Simulation summary

- tetragonal BaZrN2 [I-42d]: GGA-PBEsol bulk modulus 86 GPa
- cubic In2MnZnF6 [Fm-3m]: OFR2 (remark: doubtful: it includes the strain energy of another functional's geometry) formation energy -2.03 eV/atom
- rhombohedral CaMgPH [R-3m], under biaxial strain of +1% in the (11-20) plane: MACE-MPA-0 (machine-learned potential) energy relative to the unstrained cell 1.052 meV/atom, mean in-plane stress, positive in tension 0.887 GPa
- orthorhombic Bi4O4TeS [Cmmm]: HSE06 hybrid DFT (remark: doubtful: the cell and its end members may not have kept one structure) energy of mixing from Bi2O2Te and Bi2O2S in the I4/mmm structure 22.02 meV/atom
- cubic Ti3Sn [Pm-3n]: DFT-LDA formation energy -0.37 eV/atom
- rhombohedral SrBiO3 [R3]: N12 volume 16.1 Å³/atom [experiment: SrBiO3 (P21/c): volume = 15.38 Å³/atom (diffraction)]
- high-temperature tetragonal niobium oxyphosphate, under biaxial strain of +0.8% in the (100) plane: HSE06 hybrid DFT lattice constant c 4.187 Å, density 3.902 g/cm³, mean distance to the nearest neighbour 1.585 Å, shortest distance from Nb to its first shell of neighbours 1.730 Å, longest distance from Nb to its first shell of neighbours 1.995 Å, strain normal to the (100) plane -0.299 %
- triclinic Cs3ZnF6 [P-1]: GGA-PBEsol formation energy -2.39 eV/atom